Computed values

| Formula | Symmetry | Case | Functional | Result | measured |
|---|---|---|---|---|---|
| chromium sulfide bromide | Pmmn | - | rev-vdW-DF2 | softest optical mode frequency at q = 0 (negative if unstable) 67.28 cm-1 | - |
| MoSTe | P63mc | - | HSE06@PBE | computed minimum direct band gap 1.858 eV | - |
| ruthenium diselenide | Pnnm | - | DFT (PBEsol) | mean atomic volume 18.0 Å³/atom | RuSe2 (Pa-3): volume = 17.41 Å³/atom (diffraction) |
| Fe7Ni | C2/m | +0.8% uniaxial strain along [100] | DFT (PBE) | mean atomic volume 11.7 Å³/atom | - |